DFT results

Within DFT-PBEsol, LaRuGe3 (I4mm) is found to have an electrical resistivity due to phonon scattering at 300 K along the least resistive direction of 18.16 μΩ-cm, a ρ_max/ρ_min over crystal directions of 1.71, a phonon-limited electrical resistivity at 77 K from the Ziman formula of 4.18 μΩ-cm, a relative temperature coefficient of the electron-phonon resistivity, d(ln ρ)/dT, at 300 K of 0.36 % per K, a Drude relaxation time at 300 K of 12.5 fs and a PBEsol plasma energy of 3.95 eV.

SiO2 (Cmc21) was studied in DFT-HSE06, where its calculated smallest direct gap equals 7.72 eV. As measured, SiO2 (P42/mnm) has an optical gap of 8.75 eV (single crystal, 290 K, optical absorption threshold).

Within PET-OMAD, anharmonic (SCPH), static frequency at 300 K (on a structure that the potential relaxed and DFT didn't), cubic ordered TlI0.5Cl0.5 (Fm-3m) (temperature: 300) is found to have a static frequency of the lowest-lying zone-centre optic mode at 300 K by SCPH with a machine-learning interatomic potential of 37 cm⁻¹.

Within DFT-HSE06, trigonal K3PtH6 (P-3m1) is found to have a formation energy per atom of -0.36 eV per atom.

Within DFT-r2SCAN, orthorhombic RbTaO2(OH)2 (Pnma) is found to have a net spin moment of 0.00 μB per atom.

Within DFT-r2SCAN, orthorhombic ScCrB4 (Cmmm) is found to have a theoretical density of 4.32 g/cm³, a decomposition energy ΔEd (compound minus competing phases) of 8 meV atom⁻¹, an atomization energy per atom of 6.11 eV per atom and a Fermi-level density of states of 0.05 per eV per atom.

Within r2SCAN+rVV10, tetragonal NdCo2Ru2B4 (P-4) is found to have a maximum plasma energy ħω_p of 2.66 eV and a plasma frequency anisotropy ωp,max/ωp,mid of 2.3.

Nb12AlGe2Te (Fm-3) was studied in r2SCAN with the coupling to phonons, where its r2SCAN Sommerfeld coefficient equals 134.44 mJ/(mol K²).

rhombohedral Li4P (R-3m) was studied in DFT-r2SCAN, where its formation energy per atom equals -0.49 eV per atom.

triclinic Na6Nb3SbO4(PO4)6 (P1) was studied in at 0 K, r2SCAN, where its maximum clamped Pockels coefficient r^S equals 18.01 pm/V, its maximum clamped electro-optic figure of merit n³r equals 112.0 pm/V and its largest clamped electro-optic figure of merit n³r/ε with ε along the field equals 6.39 pm/V.

2H-TaTe2 was studied in DFT-r2SCAN, where its formation energy per atom equals -0.41 eV per atom.

monoclinic Ag2Mo2O7 (P21) was studied in r2SCAN+rVV10, where its theoretical density equals 5.85 g/cm³ and its atomization energy per atom equals 5.07 eV per atom.